Compound & Symmetry & System & Method & Result & experimental value \\
\hline
orthorhombic CdBiS2Cl & No. 62 & -3% biaxial strain in (100), no Poisson relaxation & PBE & hole effective mass (harmonic mean over directions) 4.787 m0; strain-induced change in total energy 13.99 meV atom⁻¹; mean in-plane stress σ_∥ (positive = tensile) -3.329 GPa & - \\
orthorhombic MgZn2O3 & No. 44 & - & PBEsol+D3 & calculated bandgap 1.57 eV & MgZn2O3 (alloy, P63mc): band gap = 3.99 eV (film, optical transmission) \\